DFT results

[HSE06 hybrid DFT] C4H7I2NSe2 in #9: theoretical energy band gap = 3.12 eV
[SOGGA11-X] orthorhombic CsPbBr3, [010] axis strained uniaxially by -1.6%: theoretical energy band gap = 5.37 eV
[HSE06 hybrid DFT] SrHgGeSe4 in #40: theoretical energy band gap = 2.10 eV [experiment: band gap 2.42 eV (powder)]
[HSE06 hybrid DFT] Cs2InF5 in P4/mmm, -0.75% biaxial strain in the (001) plane: theoretical energy band gap = 7.04 eV
[HSE06 hybrid DFT] CdHfN2 in #156: theoretical energy band gap = 2.20 eV
[WC] RbSbTe2 in R3m: theoretical energy band gap = 0.61 eV
[HSE06 hybrid DFT] RaAs2O6 in #162: theoretical energy band gap = 5.17 eV
[evGW@r2SCAN] Zn2LaBiO6 in #148, +1.8% shear, axes [11-20] and [1-100]: theoretical energy band gap = 4.46 eV
[HSE06 hybrid DFT] CrMoFe2As4 in #6: theoretical energy band gap = 0.00 eV
[AM05] Nb2TaC2 in #15: theoretical energy band gap = 0.00 eV
[r2SCANh] Ba2HfSe4 in #11, +2.25% shear, axes [100] and [010]: theoretical energy band gap = 3.10 eV
[HSE06 hybrid DFT] PbMn2F6 in #162: theoretical energy band gap = 4.49 eV
[PBEsol+DMFT] FeRuGa in P1: theoretical energy band gap = 0.00 eV
[r2SCAN meta-GGA] Co2MnPd in #129: theoretical energy band gap = 0.00 eV
[r2SCAN meta-GGA] UHg2 in P6/mmm: theoretical energy band gap = 0.00 eV
[DFT (PBEsol)] ordered Hf0.2Ti0.8C in #166: theoretical energy band gap = 0.00 eV